Within Stillinger-Weber (force field), ordered CdS₀.₆Se₀.₄ [No. 160] ((0001) biaxial strain, ε = -1%) is found to have an atomic volume of 25.6 A^3/atom.
MgZn₂Te₃ [No. 44] ((001) biaxial strain, ε = +2%) was studied in PET-OMAD-S (machine-learned potential), where its atomic volume equals 30.2 A^3/atom.
Within PBE, Si₂CGe [No. 8] (+3% [100] uniaxial strain) is found to have an atomic volume of 15.1 A^3/atom.
FePd2Pt [Pmmm] was studied in EAM (force field), where its atomic volume equals 13.8 A^3/atom.
Within PET-OMAD-S (machine-learned potential), PdAu₂In₃ [No. 65] (remark: doubtful: it relaxed to a cell whose proportions differ from the given one's by over 8%) is found to have an atomic volume of 20.5 A^3/atom.
Pb3Ge2Se5 [R-3m] (at 1 GPa) was studied in PBE, where its atomic volume equals 26.5 A^3/atom.
AlBN₂ [No. 6] ((001) biaxial strain, ε = -1.2%) was studied in rev-vdW-DF2, where its atomic volume equals 9.4 A^3/atom.
Within PET-OMat-S (machine-learned potential), PtNiTe₂ [No. 164] is found to have an atomic volume of 20.4 A^3/atom.
Within PBEsol, Y2MnFeO6 [P-6m2] (at 16 GPa) (remark: not the ground state) is found to have an atomic volume of 11.2 A^3/atom.
Within PET-OMat-S (machine-learned potential), Nb₂CAs MAX phase ((0001) biaxial strain, ε = -2.4%) is found to have an atomic volume of 14.2 A^3/atom.
GdAgAl₃ [No. 107] was studied in PBEsol, where its atomic volume equals 19.5 A^3/atom.
Pb2HfTiO6 [Amm2] was studied in PBEsol, where its atomic volume equals 13.2 A^3/atom.
MgAl₃ [No. 65] was studied in MACE-MPA-0 (machine-learned potential), where its atomic volume equals 17.8 A^3/atom.
Within PBEsol, tetragonal BaTiO3 [P4mm] (+0.75% biaxial strain in the (100) plane) is found to have an atomic volume of 12.8 A^3/atom. Measurements on unstrained BaTiO3 (P4mm) find a volume of 12.81 Å³/atom (298 K, diffraction).
ordered Mo₀.₅W₀.₅S₂ [No. 187] was studied in PBE+D3(BJ), where its atomic volume equals 17.3 A^3/atom.
Within optB88-vdW, B2 YRh [Pm-3m] is found to have an atomic volume of 20.0 A^3/atom. In experiments on YRh (Pm-3m), the volume is 19.77 Å³/atom (diffraction).
fcc elemental silver (at p = 6 GPa) was studied in rSCAN, where its atomic volume equals 16.4 A^3/atom. As measured, Ag (Fm-3m) at ambient pressure has a volume of 17.05 Å³/atom (293 K, diffraction).
rhombohedral germanium monotelluride was studied in PET-MAD-S 1.6 (machine-learned potential), where its atomic volume equals 27.8 A^3/atom. Measurements on GeTe (Fm-3m) find a volume of 27.27 Å³/atom (diffraction).
Hf₅NbN₆ [No. 164] ((0001) biaxial strain, ε = -0.5%) was studied in PBE, where its atomic volume equals 11.5 A^3/atom.
Ag₃CuNi₂Sn₂ [No. 6] was studied in PBEsol, where its atomic volume equals 15.5 A^3/atom.
Within PET-MAD-S 1.6 (machine-learned potential), Zn₂HfSnN₄ [No. 7] (-0.75% [010] uniaxial strain) is found to have an atomic volume of 13.4 A^3/atom.
Co₇PtPd₆ [No. 123] (at p = 16 GPa) was studied in MACE-MPA-0 (machine-learned potential), where its atomic volume equals 12.5 A^3/atom.
Within rigid-ion Morse (force field), TiSnSi₂O₈ [No. 143] (at p = 3 GPa) is found to have an atomic volume of 18.8 A^3/atom.
lithium indium oxide [No. 166] was studied in MACE-MPA-0 (machine-learned potential), where its atomic volume equals 11.3 A^3/atom.